DFT results

CuLaF4 (space group No. 123) by DFT-HSE06 -> computed band gap 3.2 eV
Rb4KNaLi2Te4 (space group I-42m) by DFT-HSE06 -> computed band gap 2.8 eV
CdMgGe (space group No. 216), uniaxial strain ∥ [111]: +0.75% by DFT-HSE06 -> computed band gap 0.0 eV
CrLiCs2H6 (space group No. 164), with the lattice vectors of Rb2LiCrH6 by DFT-HSE06 -> computed band gap 4.8 eV
FeCoSi (space group P3m1) by DFT-HSE06 -> computed band gap 0.0 eV
Heusler-type Mn3Si by DFT (LDA) (remark: doubtful) -> computed band gap 0.0 eV; vs observed: band gap 0 eV (a metal, no gap)
Sn2TiZrSe2 (space group No. 99) by HSE12 -> computed band gap 0.0 eV
FeMgF6 (space group No. 148) by DFT-PBEsol -> computed band gap 0.0 eV
Sn2Mn2Yb (space group No. 139) by PBEsol+SOC (remark: not the ground state; 4f levels left out) -> computed band gap 0.0 eV
RuCuZn2 (space group P42/mmc) by DFT-PBEsol -> computed band gap 0.0 eV
VSnNb2S8 (space group No. 25) by r2SCAN+D3(BJ)-ATM -> computed band gap 0.0 eV
Sc4P2SbAsO16 (space group No. 71) by CAM-B3LYP -> computed band gap 6.0 eV
Ni2TiZrSi2 (space group No. 115) by DFT (LDA) -> computed band gap 0.8 eV
Mo3Al (space group No. 225) by DFT (LDA) -> computed band gap 0.0 eV; vs observed: Mo3Al (A15, Pm-3n): band gap 0 eV (a metal, no gap)
VTiTaGe3 (space group Imm2), at 10 GPa by DFT-r2SCAN -> computed band gap 0.0 eV
Ga4In3P4As3 (space group No. 160), -1.5% (0001) biaxial strain by DFT-HSE06 (remark: doubtful: the cell may not be fully relaxed) -> computed band gap 1.0 eV
GaNiSi2O6 (space group No. 146), R3 configuration, 23% heteroatomic pairs by DFT-r2SCAN -> computed band gap 0.3 eV
Al3Ga2InAs6 (space group No. 156), uniaxial strain ∥ [11-20]: -0.8% by DFT-HSE06 -> computed band gap 1.4 eV
MgBa2SeO6 (space group No. 225) by DFT-HSE06 -> computed band gap 2.6 eV
Ga5NiFe4 (space group No. 123) by DFT-r2SCAN -> computed band gap 0.0 eV
Pd6CoTa (space group No. 187) by HSEsol -> computed band gap 0.0 eV
LiIn5S4Se4 (space group P-42m), +1% uniaxial strain along [110] by GW (G₀W₀@HSE06) -> computed band gap 2.5 eV
SnCdSeTe (space group No. 38) by DFT-HSE06 -> computed band gap 0.0 eV
Ga7PAs4Sb2 (space group No. 160), with the lattice vectors of In7PAs4Sb2 by DFT (LDA) -> computed band gap 0.0 eV